Calculated properties

At the PET-OMAD-S (machine-learned potential) level, GaAlN2 (R3m) shows a volume of 10.9 Å³ per atom.
According to DFT (PBE), ordered Mg0.25Cd0.25Zn0.5Te (P3m1) has a density of 4.974 g/cm³, a mean distance to the nearest neighbour of 2.725 Å, a lattice constant a of 4.498 Å, a lattice constant c of 14.82 Å and a mean distance from the Te site to its 4 nearest neighbours of 2.764 Å.
At the PET-MAD-S 1.6 (machine-learned potential) level, ordered In0.125Ga0.625Al0.25N (Cm) shows a formation energy of -0.82 eV per atom.
At the rev-vdW-DF2 level, Hf4S5SeTe2 (P3m1) shows a density of 6.950 g/cm³, a mean distance to the nearest neighbour of 2.625 Å, a lattice constant a of 3.599 Å, a lattice constant c of 25.73 Å and a mean distance from the Hf site to its 6 nearest neighbours of 2.665 Å.
At the DFT (PBE) level, Cd4Zn2S5Te (P3m1) (at 2 GPa) shows a lattice constant a of 4.116 Å, a lattice constant c of 20.19 Å, a density of 4.867 g/cm³, a mean distance to the nearest neighbour of 2.460 Å, a shortest distance from Zn to its first shell of neighbours of 2.315 Å and a longest distance from Zn to its first shell of neighbours of 2.585 Å.
According to GFN1-xTB (tight binding), ordered Ga0.75Al0.25N (Pm) has a volume of 12.8 Å³ per atom.
According to DFT (PBEsol), Zr5HfO6 (P-6) has a volume of 12.5 Å³ per atom.
According to MACE-MPA-0 (machine-learned potential), ZrNbSi2O8 (I-4m2) has a formation energy of -2.99 eV per atom.
According to PBE+U, TaFeBa2O6 (Fm-3m) has a net magnetic moment of 0.00 μB per atom.
At the RPBE level, ordered NiGe0.25Si0.75 (Pm) shows a formation energy of -0.38 eV per atom.
According to PBE0, Hf3Ge3N8 (R3) has a computed smallest direct gap of 3.349 eV.
According to DFT (r2SCAN), Nb2ZrBa3O9 (P4/mmm) has a volume of 14.1 Å³ per atom.
According to DFT (PBEsol), monoclinic TaRbO3 (C2/m) (+1.2% uniaxial strain along [010]) has an energy relative to the unstrained cell of 0.889 meV/atom and a uniaxial stress, positive in tension of 1.532 GPa.
At the HSE06@PBE level, Zr2PbBaO6 (Amm2) (-1.2% biaxial strain in the (001) plane) shows a computed smallest direct gap of 5.012 eV.
At the DFT (PBEsol) level, Al2Ga (P-3m1) (-1.2% biaxial strain in the (0001) plane) shows a lattice constant a of 2.830 Å.
According to revPBE, ZrSiC2 (P63mc) (-1% biaxial strain in the (0001) plane) has a computed smallest direct gap of 0.874 eV.
According to DFT (PBEsol), Sn2GeC (Pmm2) has a density of 6.355 g/cm³, a mean distance to the nearest neighbour of 2.235 Å, a lattice constant c of 5.973 Å and a mean distance from the C site to its 4 nearest neighbours of 2.150 Å.
At the HSE06@PBE level, MoW2O9 (Cmmm) (+1% biaxial strain in the (010) plane) shows a computed smallest direct gap of 2.522 eV.
At the DFT (PBEsol) level, RuFe2Ni (P4/mmm) shows a computed band gap of 0.00 eV.
According to GW (G0W0 from PBE), HfPtS4 (P2/m) (+1.5% biaxial strain in the (100) plane) has a computed band gap of 1.45 eV.
According to LDA (VWN), CdGeO2 (P4/nmm) has a computed band gap of 1.25 eV.
At the DFT-LDA level, SnMn3N (R-3m) (+1.6% biaxial strain in the (0001) plane) shows a density of states within about 0.4 eV of the Fermi level of 0.624 states/eV per atom and a largest spin moment on one atom of 3.036 μB. Experimentally, unstrained SnMn3N (Pm-3m) has an ordered moment of 2.5 μB (powder, for Mn, 250 K, neutron diffraction).
At the DFT (r2SCAN) level, cubic CdTe (+1.5% biaxial strain in the (001) plane) shows a density of 5.601 g/cm³, a mean distance to the nearest neighbour of 2.849 Å, a shortest distance from Te to its first shell of neighbours of 2.849 Å, a longest distance from Te to its first shell of neighbours of 2.849 Å and a strain normal to the (001) plane of -2.064 %. When unstrained CdTe (cubic, F-43m) is measured, the density is 5.86 g/cm³.
According to rev-vdW-DF2, Ge2Y2Te5 (P-3m1) has a hole mass (harmonic mean over directions) of 0.624 m_e.
At the PBE+D3(BJ) level, CaCl2 (R-3m) shows a lowest optical phonon at the zone centre (negative if imaginary) of 165.4 cm⁻¹, a mean electronic relative permittivity of 2.829, a long-wavelength refractive index (mean over directions) of 1.682 and a birefringence (extraordinary less ordinary index) of -0.070. When CaCl2 (phase not stated) is measured, the refractive index is 1.52 (orthorhombic).
According to WC, NiFe (Pm-3m) (on the lattice of FePd) has a density of states within about 0.2 eV of the Fermi level of 1.859 states/eV per atom, a mean Fermi velocity of 2.388 10⁵ m/s, a spin polarisation near the Fermi level of -79.98 % and a largest spin moment on one atom of 3.066 μB. Experiment gives unstrained Fe0.5Ni0.5 (alloy, Fm-3m) an ordered moment of 2.54 μB (single crystal, for Fe, 300 K, disordered, neutron scattering).
At the DFT (PBE) level, anatase HfO2 shows a volume of 14.4 Å³ per atom. As measured, HfO2 (P21/c) has a volume of 11.53 Å³/atom (diffraction).
At the DFT (PBE) level, ZrN (P63/mmc) (-3% uniaxial strain along [1-100]) shows a lattice constant a of 3.129 Å, a lattice constant c of 5.526 Å, a density of 7.319 g/cm³, a mean distance to the nearest neighbour of 2.257 Å, a shortest distance from Zr to its first shell of neighbours of 2.257 Å and a longest distance from Zr to its first shell of neighbours of 2.304 Å. Measurements on unstrained ZrN (B1, Fm-3m) find a density of 7.3 g/cm³ (X-ray).
At the DFT (PBEsol) level, B2 TiRu (Pm-3m) shows a density of states within about 0.2 eV of the Fermi level of 0.263 states/eV per atom, a mean Fermi velocity of 6.853 10⁵ m/s, a shear modulus (Hill average) of 117.0 GPa, a Young's modulus (Hill average) of 301.1 GPa, an elastic constant C11 of 450.6 GPa and an elastic constant C12 of 127.8 GPa.
According to DFT (r2SCAN), IrTiSi2 (P21/m) has a shortest distance from Ir to its first shell of neighbours of 2.426 Å and a longest distance from Ir to its first shell of neighbours of 2.588 Å.
According to PBE+D3(BJ), ordered CdS0.5Se0.5 (R-3m) (remark: doubtful) has a density of states within about 0.2 eV of the Fermi level of 0.110 states/eV per atom.
According to DFT-LDA, LaScO3 (P3m1) has a volume of 13.3 Å³ per atom. Measurements on LaScO3 (Pnma) find a volume of 13.31 Å³/atom (diffraction).